DFT results

Formula; Space group; Case; Method; Calculated largest spacing between adjacent energy levels near the Fermi level [eV]; Calculated highest occupied to lowest unoccupied eigenvalue gap [eV]; observed
ordered Ge0.1Si0.9; Cm; Ga replacing Si (site 8 of 9), 1 in every 27 substituted; GFN1-xTB (tight binding); 0.297; 0.000; -
ZrSiC2; P3m1; neutral Si-on-Zr antisite (site 3 of 3), 36-atom cell; PBE; 0.295; 0.295; -
ordered LiGa0.5Al0.5Te2; I-4; -; PBE; 1.714; 1.714; -
AlBP2; Pm; Si replacing P (site 2 of 6), 1 in every 12 substituted; LDA; 0.420; 0.000; -
ordered Sn0.25Si0.75C; P-43m; -; r2SCAN+D3(BJ); 2.051; 2.051; -
copper chromium disulfide; R3m; -; PBEsol+U; 0.457; 0.457; CuCrS2 (R3m): band gap = 0.83 eV (nanostructure, UV-vis-NIR absorption)
LaYTa2O8 (lanthanum yttrium tantalum oxide); P2; -; PBE0@PBE; 6.575; 6.575; -
Ga2AlAs3; Cm; neutral Al-on-Ga antisite, 30-atom cell; r2SCAN; 1.558; 1.558; -
alpha-cristobalite silica; P41212; -; GLLB-SC; 9.827; 9.827; SiO2 (phase not stated): band gap = 9.0 eV (indirect)
SbI3Cl8; P-1; -; PBE+D3; 1.119; 1.119; -
SrCu2O2; I41/amd; -; PBE; 1.830; 1.830; band gap = 3.2 eV (p-type)
3R-copper indium oxide; -; -; HSE06; 1.760; 1.760; -